DFT results

| compound | space group | system | method | remark | result | experimental value |
|---|---|---|---|---|---|---|
| rhombohedral ZrTi3N4 | R-3m, no. 166 | (0001) biaxial strain, ε = +1.5% | PET-OMat-S (machine-learned potential) | - | volume 10 Å³/atom | - |
| cubic ZrCu | Pm-3m, no. 221 | - | DFT-r2SCAN | - | density of states within about 0.2 eV of the Fermi level 1.386 states/eV per atom; mean Fermi velocity 2.924 10⁵ m/s | - |
| Sn3Si5Ge8 | Cm | Cm order with 54% unlike pairs | revTPSS | - | calculated smallest direct gap 0.148 eV | - |
| cubic CsLi2Sb | Fm-3m, no. 225 | - | MACE-MPA-0 (machine-learned potential) | - | volume 28 Å³/atom | - |
| Zn2InAl3O8 | Cm | - | DFT-PBEsol | - | electron effective mass 0.29 m_e | - |
| orthorhombic LiMgN (lithium magnesium nitride) | Pnma, no. 62 | - | PET-OMAD-S (machine-learned potential) | - | volume 10 Å³/atom | - |
| rhombohedral MnTe (manganese(II) telluride) | R-3m, no. 166 | - | DFT-PBEsol | - | density of states within about 0.4 eV of the Fermi level 0.280 states/eV per atom; highest zone-centre vibration of the computed cell 153.3 cm⁻¹; largest spin moment on one atom 3.998 μB | MnTe (P63/mmc): ordered moment 4.35 μB (single crystal, for Mn, single-crystal neutron diffraction at 90 K) |
| orthorhombic In2GaAl4N7 | Imm2, no. 44 | - | PET-OMAD-S (machine-learned potential) | - | elastic Debye temperature 597.7 K | - |
| monoclinic Zn4Se2STe | Pm, no. 6 | (010) biaxial strain, ε = -1.5% | DFT-PBE | - | hole mass (harmonic mean over directions) 0.259 m_e | - |
| tetragonal Sr2HfSnO6 | P4/m, no. 83 | under 8 GPa pressure | HSE06@PBE | - | calculated smallest direct gap 6.234 eV | - |
| rhombohedral La3Co2 | R-3, no. 148 | same cell size and shape as La3Ir2 | BLYP | - | density of states within about 0.4 eV of the Fermi level 1.156 states/eV per atom | - |
| hexagonal Gd2Au2GaBi | P-6m2, no. 187 | - | DFT-r2SCAN | doubtful: it includes the strain energy of another functional's geometry | formation energy -0.7 eV/atom | - |